DFT results

Calculations on NiAs-type SnCu (P63/mmc) (+2.25% uniaxial strain along [0001]) with AM05 yield a DOS near EF (about ±0.2 eV) of 0.344 states/eV per atom and a mean magnitude of the group velocity on the Fermi surface of 10.84 10⁵ m/s.
With B3LYP, we obtain for monoclinic AgCu7O4 (P2/m) a theoretical electronic band gap of 2.26 eV.
With MACE-MPA-0 (machine-learned potential), we obtain for rhombohedral Zn6TeSe5 (R32) a mean atomic volume of 20.3 Å^3/atom.
With rev-vdW-DF2, we obtain for orthorhombic ordered Sn0.5Ge0.5Se0.5Te0.5 (Pmn2_1) (uniaxially strained by +0.75% along [100]) a largest Sn–ligand distance in the first coordination shell of 3.486 Å and a mean ε_trans of -0.255 %.
Calculations on monoclinic TaPO5 (C2/c) (-3.6% (100) biaxial strain, out-of-plane dimension fixed) with HSE06@PBE yield a theoretical minimum direct band gap of 5.716 eV.
Calculations on rhombohedral ordered AlAs0.25Sb0.75 (R3m) (+3% (0001) biaxial strain, out-of-plane dimension fixed) with GGA-PBE (remark: doubtful: the gap is so narrow that the bands may be inverted) yield a hole effective mass (harmonic mean over directions) of 0.419 m_e.
Experimentally, unstrained NiAl (Pm-3m) has a volume of 11.96 Å³/atom (diffraction). Calculations on B2 nickel monoaluminide (Pm-3m) ((110) biaxial strain, ε = -3%) with GGA-PBEsol yield a mean atomic volume of 11.3 Å^3/atom.
With PET-OMat-S (machine-learned potential), we obtain for rhombohedral Sc2NiFeO6 (R3) (remark: without LO-TO splitting) a maximum zone-center phonon frequency (no LO-TO splitting) of 587 1/cm.
With GGA-PBEsol, we obtain for CaZn5O6 (P3m1) (remark: doubtful: the cell is unstable against strain in DFT) an elastic stiffness constant C11 of 179.4 GPa, an elastic stiffness constant C12 of 105.5 GPa, an elastic stiffness constant C13 of 95.38 GPa, an elastic stiffness constant C33 of 194.7 GPa and an elastic stiffness constant C44 of -3.02 GPa.
Calculations on cubic Ag3Sb (Pm-3m) with DFT-LDA yield a DOS near EF (about ±0.2 eV) of 0.296 states/eV per atom.
With GGA-PBEsol, we obtain for monoclinic InGaAlN3 (Cm) ((001) biaxial strain, ε = +3%) a largest N–ligand distance in the first coordination shell of 2.179 Å and a relative change in the (001) interplanar spacing of -2.597 %.
Calculations on Al4TeSeS2 (P3m1) with GW (G₀W₀@PBE) yield a theoretical electronic band gap of 1.24 eV.
With GFN1-xTB (tight binding), we obtain for tetragonal ordered InP0.5As0.5 (P-4m2) (ε = +4.5% along [001], all other strain components zero) an energy relative to the unstrained structure of 12.82 meV/atom and a uniaxial stress (tension positive) of 3.279 GPa.
Calculations on InGa3Al3As7 (Cm) with HSE06@PBE yield a theoretical electronic band gap of 1.59 eV.
Calculations on trigonal ordered In0.25Ga0.25Al0.5N (P3m1) with GGA-PBEsol yield a hole effective mass (harmonic mean over directions) of 0.625 m_e.
Calculations on orthorhombic Cd3SeTe2 (Imm2) ((001) biaxial strain, ε = +0.75%) with GGA-PBE yield an electron band mass of 0.04 m_e.
Calculations on MgZn3O4 (Amm2) (-3.6% uniaxial strain along [010], other dimensions held) with GGA-PBEsol yield an energy relative to the unstrained structure of 10.83 meV/atom and a uniaxial stress (tension positive) of -7.908 GPa.
Calculations on orthorhombic BiNbSe4 (Cmmm) with GGA-PBEsol yield a theoretical electronic band gap of 0.00 eV.
Calculations on bcc elemental tin with r²SCAN+D3(BJ) (remark: doubtful: it includes the strain energy of another functional's geometry) yield a ΔE (vs. Pm-3m phase) of 74.92 meV/atom.
Calculations on tetragonal ordered GaP0.5Sb0.5 (P-4m2) with GGA-PBE yield an enthalpy of formation of -0.21 eV/atom.
With GFN1-xTB (tight binding), we obtain for Ge5C7 (P3m1) (-1% biaxial strain in the (0001) plane) a theoretical electronic band gap of 0.00 eV.
As measured, Ge0.2Si0.8 (alloy, amorphous) has an optical gap of 1.62 eV (film, hydrogenated (a-Si1-xGex:H), glow discharge). With rev-vdW-DF2, we obtain for monoclinic ordered Ge0.2Si0.8 (Cm) ((100) biaxial strain, ε = +1%) a theoretical electronic band gap of 0.47 eV.
With r2SCAN meta-GGA, we obtain for NbMoC2 (Pmm2) (-0.5% biaxial strain in the (001) plane) a lattice parameter along the a axis of 2.832 Å, a cell parameter along the b axis of 2.969 Å, a lattice parameter c of 5.180 Å, a D_calc of 8.115 g/cm³, an average nearest-neighbor distance ⟨dNN⟩ of 2.207 Å and a distance from carbon to the closest atom in its first coordination shell of 2.184 Å.
With PBE0@PBE, we obtain for monoclinic HfSi2N4 (Pm) a theoretical minimum direct band gap of 4.527 eV.
Calculations on trigonal ordered MoSSe0.5Te0.5 (P3m1) (+2.4% (0001) biaxial strain, out-of-plane dimension fixed) with DFT-LDA yield a theoretical electronic band gap of 0.00 eV.
Calculations on GaAlNSb (P3m1) with GGA-PBEsol yield a D_calc of 5.188 g/cm³, an average nearest-neighbor distance ⟨dNN⟩ of 2.118 Å, a lattice parameter along the a axis of 3.602 Å, a lattice parameter c of 6.622 Å and an average distance from the Al site to its first coordination shell of 1.867 Å.
With optB88-vdW, we obtain for trigonal titanium disulphide (P-3m1) (remark: without LO-TO splitting) a maximum zone-center phonon frequency (no LO-TO splitting) of 361 1/cm.
With DFT-LDA, we obtain for trigonal ordered Sc0.25Al0.75N (P3m1) a theoretical minimum direct band gap of 2.904 eV.
Calculations on Ba2ZrHfO6 (Fm-3m) with rev-vdW-DF2 (remark: doubtful) yield a hole effective mass (harmonic mean over directions) of 1.145 m_e.
With r²SCANh, we obtain for tetragonal ordered SrZr0.5Ti0.5O3 (I4/m) (at p = 8 GPa) a theoretical electronic band gap of 4.06 eV.
Calculations on monoclinic ordered Sc0.125In0.875N (C2/m) (uniaxially strained by -3% along [001]) with PET-OMat-S (machine-learned potential) yield an energy relative to the unstrained structure of 8.952 meV/atom and a uniaxial stress (tension positive) of -7.648 GPa.
With GGA-PBEsol, we obtain for tetragonal Mn2CoNi (P4/mmm) an enthalpy of formation of 0.04 eV/atom.